With LDA, we obtain for sulphur (S) (P4_2/mnm, No. 136) (pressurized to 4 GPa) (remark: doubtful) a density of states N(E) averaged over approximately E_F ± 0.2 eV of 0.536 states/eV per atom and a Fermi-surface average of v_F of 5.126 10⁵ m/s.
Calculations on Ir9MoV2 (P4/mmm, No. 123) with HSE yield an atomic volume of 13.8 Å^3/atom.
With rVV10, we obtain for C52H46O4 (P-1) (at 2 GPa) a lattice constant a of 8.375 Å, a unit-cell parameter b of 8.896 Å, a unit-cell edge length c of 11.41 Å, a density ρ of 1.453 g cm⁻³, an average nearest-neighbor distance ⟨d_NN⟩ of 1.135 Å and a minimum distance from H to its nearest neighbors of 0.998 Å. In experiments on C52H46O4 (P-1), a = 8.924, b = 9.155, c = 11.963 Å (single crystal, 100 K, single-crystal X-ray diffraction, on the paper's own axes).
With SCAN+rVV10, we obtain for I6Rb2Ru (Fm-3m, No. 225) a max. atomic spin moment m_s of 1.418 μ_B.
With r2SCANh, we obtain for C10H6N2Se2 (P-1, No. 2) a theoretical E_g of 0.82 eV.
Calculations on Al7Ir4NiRh2 (C2/m, No. 12) with HSE yield a theoretical E_g of 0.00 eV.
Calculations on MgAg2Mn2O6 (R-3) with MVS yield a max. atomic spin moment m_s of 3.126 μ_B.
Calculations on FO4RbSe (P-1, No. 2) (at the lattice parameters of RbSO4F) with HSE yield a theoretical E_g of 5.21 eV.
Calculations on K3Rb3H4Br2 (C2) with BLYP+D3 yield an atomic volume of 32.3 Å^3/atom.
Calculations on Hf2Rh3Y2 (R-3m, No. 166) with SevenNet-0 (machine-learned potential) (remark: without LO-TO splitting) yield a highest Γ-point phonon frequency of 157 1/cm.
With BLYP, we obtain for MgPb3S3Se (R3m, No. 160) ((0001) biaxial strain, ε = +4.5%) a theoretical E_g of 0.82 eV.
With SevenNet-0 (machine-learned potential), we obtain for Mg2MoN4W (P-6m2, No. 187) an atomic volume of 9.9 Å^3/atom.